DFT results

| compound | space group | case | experiment | functional | remark | result |
|---|---|---|---|---|---|---|
| Zn6CuGd3Mg8 | #189 | - | - | PBE+U | - | net magnetization 0.4 μB/atom |
| BaCu2S2 | I4/mmm | - | BaCu2S2 (Pnma): volume 19.67 Å³/atom (diffraction) | RPBE | - | cell volume per atom 20 Å³ per atom |
| WO2 | - | sheet | - | r²SCAN | - | conduction band minimum below the vacuum level 5.0 eV |
| CdC6 | #191 | - | - | HSE06 | doubtful: the k-mesh, or the interpolation on it, may be too coarse | calculated direct band gap 0.260 eV |
| VNb2Ta2N5 | #12 | at 3 GPa | - | PBEsol | - | lattice constant a 10.13 Å; unit-cell parameter b 3.037 Å; length of lattice vector c 7.497 Å; crystallographic density D_x 11.02 g/cm^3; mean nearest-neighbour (NN) spacing 2.121 Å; shortest Ta–neighbor distance in the first coordination shell 2.103 Å |
| SnSi5C6 | #156 | at 6 GPa | - | r²SCAN | - | hole effective mass m_h* harmonically averaged over directions 0.609 m_0 |
| α-cristobalite SiO2 | P41212 | - | - | SevenNet-l3i5 (machine-learned potential) | - | total energy with respect to the I4/mmm structure -9.61 meV atom⁻¹ |
| AuGaSb | #129 | - | - | r2SCAN+rVV10 | - | electronic density of states at the Fermi level N(E_F) 0.498 states/eV per atom |
| Hf2Ag | I4/mmm | - | - | MACE-MPA-0 (machine-learned potential) | - | softest optical mode frequency at q = 0 (negative if unstable) 104.5 cm⁻¹ |
| TaTlSe4 | #187 | - | - | LDA | - | DOS near E_F (about ±0.2 eV) 0.840 states/eV per atom |
| SMoO6 | P4212 | - | - | CHGNet 0.3.0 (machine-learned potential) | - | softest optical mode frequency at q = 0 (negative if unstable) -550.6 cm⁻¹ |
| TiMgO3 | #99 | - | - | MACE-MPA-0+D3(BJ) (machine-learned potential) | doubtful: the cell is unstable against strain in DFT | second-order elastic constant C11 172.3 GPa; second-order elastic constant C12 40.14 GPa; second-order elastic constant C13 42.43 GPa; second-order elastic constant C33 96.87 GPa; second-order elastic constant C44 -85.04 GPa |
| Mo2SSe3 | P-3m1 | - | - | r²SCAN | doubtful: it includes the strain energy of another functional's geometry | formation enthalpy -0.8 eV atom⁻¹ |
| GeSc2S2Te2 | - | sheet, -1% biaxial strain in its plane | - | PBEsol | - | strain energy 2.175 meV atom⁻¹; average in-plane stress σ_2D (+ tensile, − compressive) -1.773 N/m |
| MgCdTe2 | P3m1 | - | - | PBEsol | - | cell volume per atom 34 Å³ per atom |
| Ti3La2Na2O10 | #139 | at 8 GPa | Ti3La2Na2O10 (I4/mmm) at ambient pressure: band gap 3.5 eV (powder) | HSE06 | - | calculated band-gap energy 3.6 eV |